[WC] As3 Ga3 In1 Sb1 in Cm, (010) face, t_film = 4.2 Å: IP = 5.13 eV
[PBE+D3(BJ)] niobium tin sulfide NbSn3S8 in P-3m1: unit-cell edge length a = 7.313 Å, lattice parameter c = 5.683 Å, density ρ = 4.451 g cm⁻³, mean nearest-neighbor separation = 2.525 Å, average spacing between adjacent layers = 5.683 Å
[PBE0@PBE] Mg1 S1 Se1 Zn1 in P3m1: calculated minimum direct band gap = 3.378 eV
[PBE+D3(BJ)] I1 P1 Zn2 in R3m, freestanding sheet, 4-layer-thick film: electron band mass = 0.17 m_e
[PBE+D3(BJ)] chalcopyrite AgGaS2 (remark: doubtful: it includes the strain energy of another functional's geometry): ΔH_f = -0.59 eV/atom; vs experiment: formation enthalpy -302.8 kJ/mol (298 K, EMF)
[PBEsol] mercury phosphide HgP4 in P2_1/c, (010) face, t_film = 7.8 Å: IP = 4.85 eV
[vdW-DF-C09] hafnium zirconium titanium nitride HfZr2TiN2 in Amm2, (010) face, t_film = 7.7 Å (remark: doubtful: it includes the strain energy of another functional's geometry): surface energy σ = 2.75 J m⁻²
[LAK] potassium palladium chloride K2PdCl4 in P4/mmm, substitutional Ba on the K site, (001)-oriented, in-plane biaxial strain of +0.75%, 1 of 8 sites doped: calculated largest energy gap near the Fermi level = 1.523 eV, calculated E_gap (HOMO-LUMO) = 0.000 eV; vs experiment: undoped K2PdCl4 (P4/mmm): optical gap 1.83 eV (single crystal, 8 K, optical absorption)
[LDA] Ge1 P1 Te2 Ti1 in R3m: ΔH_f = -0.37 eV/atom
[r²SCAN+rVV10] tungsten molybdenum selenide WMoSe4 in Pmma, freestanding sheet, 2-layer-thick film: CBM depth below vacuum = 3.99 eV
[GFN1-xTB (tight binding)] Ge1 N4 Si2 in P2_1/m, neutral N vacancy (site 3 of 4), 28 atoms per supercell (remark: doubtful): calculated largest energy gap near the Fermi level = 1.071 eV
[PBEsol] rock-salt BaTe in Fm-3m, (110) surface, 7.5 Å film: CBM depth below vacuum = 2.77 eV; vs experiment: BaTe (cubic, Fm-3m): electron affinity 1.43 eV (298 K)
[HSE06] anhydrite (CaSO4), (001) face, t_film = 7.0 Å: CBM depth below vacuum = 1.23 eV
[HSEsol] calcium chromium fluoride CaCrF4 in I4/mcm, neutral F vacancy, 24 atoms per supercell: calculated largest energy gap near the Fermi level = 1.947 eV, calculated E_gap (HOMO-LUMO) = 1.947 eV, total spin magnetic moment of the cell = 17 μB, largest atomic spin magnetic moment = 4.083 μB
[r²SCAN] rutile TiO2 in P42/mnm, neutral Ti vacancy, 24-atom cell: total spin magnetic moment of the cell = 4 μB
[r²SCAN] AgAu7 intermetallic in Fm-3m, neutral Au vacancy (next to 12 Au), Ag-rich case, periodic cell with 32 atoms: E_form = 0.49 eV
[LDA] Al4 Ga1 In1 N8 Y2 in C2/m: hole effective mass (harmonic mean over directions) = 0.507 m_e
[PBE] hafnium titanium oxide HfTiO4 in P2_1, (100) face, t_film = 14.6 Å: IP = 7.29 eV
[PBE] TaW intermetallic in Cmmm: average DOS within approximately ±0.4 eV of the Fermi level = 0.724 states/eV per atom
[PBE] antifluorite K2PtBr6, (111) face, t_film = 6.1 Å: surface energy σ = 0.05 J m⁻²
[vdW-DF-cx] 1T-TiTe2 in P-3m1, neutral Te vacancy, Te-rich case, periodic cell with 27 atoms (remark: doubtful: it includes the strain energy of another functional's geometry): E_form = 2.56 eV
[MS2] C2 Si1 Ti1 in R3m, substitutional N on the C site (next to 1 Si and 3 Ti), on 1 of 14 sublattice sites (remark: doubtful: it includes the strain energy of another functional's geometry): substitution energy = -2.49 eV
[SevenNet-0 (machine-learned potential)] magnesium zinc oxide MgZnO2 in P3m1, neutral Zn vacancy, 36-atom simulation cell, with respect to the elemental phases: E_form = 5.29 eV
[r²SCAN+rVV10] Bi3 Sb1 Se1 Te5 in P1, substitutional Pb on the Sb site, on 1 of 4 sublattice sites: substitution energy = -0.30 eV